boron nitride in P63mc by optB86b-vdW -> net magnetic moment 0.0 μB/atom
NaPt3B2 in P6/mmm by r²SCAN -> density 12.82 g/cm³, energy above competing phases 78 meV/atom, cohesive energy 5.46 eV/atom, states at Fermi level 0.23 per eV per atom
Na2NbVN4 in P4mm by r²SCAN -> volume 14 Å³/atom
HoScB4 in Pbam by phonons alone in r²SCAN, at 300 K -> mean free path of electrons at 300 K in r2SCAN 4.7 nm
Ba2BP2 in C2/m by r²SCAN -> density 3.62 g/cm³, energy above competing phases 139 meV/atom, cohesive energy 4.32 eV/atom, states at Fermi level 0.45 per eV per atom
Y3Ge4 in Cmcm by r²SCAN -> spin polarisation of the current, negative for the minority spin 0.0 %, lowest plasma frequency of any direction 2.59 eV, highest plasma frequency of any direction 3.36 eV, resistivity times mean free path 29.6 10⁻¹⁶ Ω m², resistivity times mean free path, along the best axis 24.8 10⁻¹⁶ Ω m², resistivity times mean free path, along the worst axis 39.0 10⁻¹⁶ Ω m²
molybdic anhydride in P21 by r²SCAN+rVV10 -> calculated band gap 2.2 eV; vs observed: MoO3 (orthorhombic alpha-MoO3, Pnma): band gap 3.2 eV
CsLi3F4 in P-62c by r²SCAN -> formation energy -3.1 eV/atom